## Mn-Fe-Ni compound MnFe3Ni2 (P4/mmm, No. 123)
LAK results
DOS within ~0.4 eV of EF: 0.483 states/eV per atom
DOS spin polarization near EF: -34.47 %
largest single-site spin moment (m_max): 3.108 μB

## ordered Sn0.5Ge0.5 (P3m1, No. 156)
DFT (LDA) results
remark: doubtful
DOS within ~0.4 eV of EF: 0.056 states/eV per atom

## trirutile iron tellurate
DFT (PBE) results
remark: not the ground state
DOS within ~0.4 eV of EF: 0.485 states/eV per atom
DOS spin polarization near EF: -41.50 %
largest single-site spin moment (m_max): 2.430 μB
experiment: ordered moment 4.19 μB (powder, for Fe, 4.2 K, neutron diffraction)

## ordered RuGe0.5Si0.5 (P4/mmm, No. 123), gallium replacing germanium, 1 in 8
DFT (r2SCAN) results
DOS within ~0.4 eV of EF: 0.167 states/eV per atom

## WTi2VO8 (tungsten titanium vanadium oxide) (Cmm2, No. 35), neutral vacant titanium site (site 1 of 2), 24-atom cell
DFT (LDA) results
DOS within ~0.4 eV of EF: 0.240 states/eV per atom
DOS spin polarization near EF: 54.57 %
net μ_spin per cell: 1.857 μB
largest single-site spin moment (m_max): 1.289 μB

## Zr2W2C3 (zirconium tungsten carbide) (R3m, No. 160), vanadium replacing tungsten (site 1 of 2), 1 in 8
DFT (LDA) results
DOS within ~0.4 eV of EF: 0.393 states/eV per atom

## Li3Ti8O16 (P-4m2)
DFT (PBE) results
DOS within ~0.4 eV of EF: 0.289 states/eV per atom

## Mo-Al compound MoAl5 (P6322, No. 182), neutral antisite aluminum on the molybdenum sublattice, 48-atom cell
SCAN results
DOS within ~0.4 eV of EF: 0.272 states/eV per atom

## SnGeSb2 (R3m), Se substituting for Sb (next to 1 Ge and 3 Sn), 12.5% Se
DFT (PBE) results
DOS within ~0.4 eV of EF: 0.385 states/eV per atom

## Ta4SiC3 (Pm-3m, No. 221)
DFT (PBE) results
DOS within ~0.4 eV of EF: 0.374 states/eV per atom
mixing energy relative to TaC and TaSi in the Fm-3m structure: 365.1 meV atom⁻¹

## rock-salt scandium nitride (Fm-3m, No. 225)
DFT (LDA) results
DOS within ~0.4 eV of EF: 0.045 states/eV per atom

## HfZr5N6 (hafnium zirconium nitride) (C2/m, No. 12), fluorine replacing nitrogen (next to 2 Hf and 4 Zr), 8.33% F
DFT (PBEsol) results
DOS within ~0.4 eV of EF: 0.335 states/eV per atom

## TaMoS3Te (P3m1, No. 156), neutral vacant tantalum site, 24-atom cell
DFT (LDA) results
DOS within ~0.4 eV of EF: 0.363 states/eV per atom

## RuIr2NiSi8 (ruthenium iridium nickel silicide) (Cmmm, No. 65), zinc replacing iridium, 1 in 4
DFT (PBEsol) results
DOS within ~0.4 eV of EF: 0.285 states/eV per atom

## Ag4BC3 (P-6m2, No. 187)
DFT (r2SCAN) results
DOS within ~0.4 eV of EF: 0.251 states/eV per atom

## W2Nb2C3 (I4/mmm)
DFT (r2SCAN) results
DOS within ~0.4 eV of EF: 0.462 states/eV per atom